First-principles data

Within GGA-PBEsol, Sc2CdGa (#71) is found to have a volume of 19.6 Å³ per atom.

KLiWO4 (I-4) was studied in LDA (remark: doubtful: it relaxed to a cell whose proportions differ from the given one's by over 8%), where its volume equals 15.0 Å³ per atom.

Within r²SCAN, AlPOSe3 (#1) is found to have a volume of 24.3 Å³ per atom.

ordered Sn0.5Ge0.5S0.5Se0.5 (#59) (P = 1.5 GPa) was studied in LDA, where its volume equals 21.7 Å³ per atom.

V2CrMoPt8 (#69) was studied in r²SCAN (remark: not the ground state; doubtful), where its volume equals 14.7 Å³ per atom.

SnGe5 (#44) was studied in SevenNet-0 (machine-learned potential), where its volume equals 25.9 Å³ per atom.

γ′-trinickel aluminide (#221) (under biaxial strain of +1.2% in the (110) plane) was studied in EAM (force field), where its volume equals 11.2 Å³ per atom.

Within SevenNet-0 (machine-learned potential), TiAuZn4 (#191) is found to have a volume of 15.4 Å³ per atom.

Na3WO3F3 (#146) (+2.4% uniaxial deformation along [0001]) was studied in r²SCAN, where its volume equals 13.3 Å³ per atom.

Within MACE-MPA-0 (machine-learned potential), VRhSb (#216) (P = 2.5 GPa) is found to have a volume of 18.4 Å³ per atom.

As measured, MgGeO3 (C2/c) has a volume of 10.88 Å³/atom (293 K, diffraction). Within GGA-PBEsol, post-perovskite magnesium metagermanate is found to have a volume of 9.2 Å³ per atom.

SrSnV2O8 (P-3m1) (-1.5% biaxial strain in the (11-20) plane) was studied in MACE-MPA-0 (machine-learned potential), where its volume equals 15.9 Å³ per atom.